First-principles data

GGA-PBEsol gives C54 titanium disilicide an atomic volume of 13.8 A^3/atom. Experimentally, it has a volume of 14.14 Å³/atom (diffraction). GGA-PBEsol gives Ni2GeSi (Pmc21) an atomic volume of 12.5 A^3/atom. RPBE gives Na3AgI4 (P-43m) an atomic volume of 46.4 A^3/atom. EAM (force field) gives PdNiAl3 (P3m1) an atomic volume of 16.5 A^3/atom. PET-OMAD-S (machine-learned potential) predicts that alpha-GeTe (R3m) has an atomic volume of 26.1 A^3/atom. Experiment gives GeTe (Fm-3m) a volume of 27.16 Å³/atom (diffraction). GGA-PBEsol predicts that aluminum monophosphide (C2/m) has an atomic volume of 21.0 A^3/atom. GFN1-xTB (tight binding) predicts that Sn2PbSiGe4 (Pm) has an atomic volume of 27.7 A^3/atom. r2SCAN meta-GGA predicts that Hf2TiSiO8 (I-4m2) has an atomic volume of 11.4 A^3/atom. PET-OMat-S (machine-learned potential) predicts that dinickel germanide (Pnma) has an atomic volume of 11.9 A^3/atom. r2SCAN meta-GGA gives cubic disilver oxide an atomic volume of 17.9 A^3/atom. In experiments on it, the volume is 17.50 Å³/atom (diffraction). DFT-LDA predicts that Hf2ZrAl (Pmm2) has an atomic volume of 19.7 A^3/atom. GGA-PBE predicts that Cs4RbF5 (C2/m) has an atomic volume of 27.6 A^3/atom. r2SCAN meta-GGA predicts that NaLi3TiSe4 (P-43m) has an atomic volume of 26.1 A^3/atom. PET-MAD-S 1.6+D3(BJ) (machine-learned potential) predicts that InGaSSe (P3m1) has an atomic volume of 25.3 A^3/atom. GGA-PBE predicts that CoPtNi2Si4 (P21/m) has an atomic volume of 13.0 A^3/atom. MACE-MPA-0 (machine-learned potential) gives HfTiSiGe (Pm) an atomic volume of 16.6 A^3/atom. r2SCAN meta-GGA gives Sr3Ca4La (Im-3m) an atomic volume of 46.3 A^3/atom. GGA-PBEsol gives Cd2PI (R3m) an atomic volume of 30.9 A^3/atom. PET-MAD-S 1.6 (machine-learned potential) gives AlGaPAs (Cm) an atomic volume of 21.6 A^3/atom. PET-OMAD-S (machine-learned potential) gives Be3Mg (P-6m2) an atomic volume of 11.5 A^3/atom. GGA-PBEsol gives SnSiGe2 (P3m1) an atomic volume of 24.8 A^3/atom. r2SCAN meta-GGA gives SiC3 (P-4m2) an atomic volume of 8.0 A^3/atom. optB88-vdW predicts that WMoO4Br4 (Pm) has an atomic volume of 25.2 A^3/atom. GGA-PBE gives hexagonal YPdAl an atomic volume of 20.1 A^3/atom. PBE+D3 predicts that In3GaN4 (P-43m) has an atomic volume of 15.0 A^3/atom. MACE-MPA-0+D3(BJ) (machine-learned potential) gives Cd2Zn2PbGeO8 (Pmm2) an atomic volume of 12.9 A^3/atom. GGA-PBE gives B2 MgAu an atomic volume of 18.0 A^3/atom. In experiments on it, the volume is 17.31 Å³/atom (diffraction). SevenNet-l3i5+D3(BJ) (machine-learned potential) predicts that rock-salt calcium monoselenide has an atomic volume of 25.4 A^3/atom. PBE+D3(BJ) predicts that InSb3Se3Te3 (Cm) has an atomic volume of 28.5 A^3/atom. GGA-PBEsol gives GaAl2P2As (Cm) an atomic volume of 21.1 A^3/atom. revPBE predicts that BaSr3 (Fm-3m) has an atomic volume of 54.5 A^3/atom. GGA-PBEsol gives Rb3TaO8 (I-42m) an atomic volume of 16.5 A^3/atom. Experimentally, Rb3TaO8 (I-42m) has a volume of 16.76 Å³/atom (diffraction).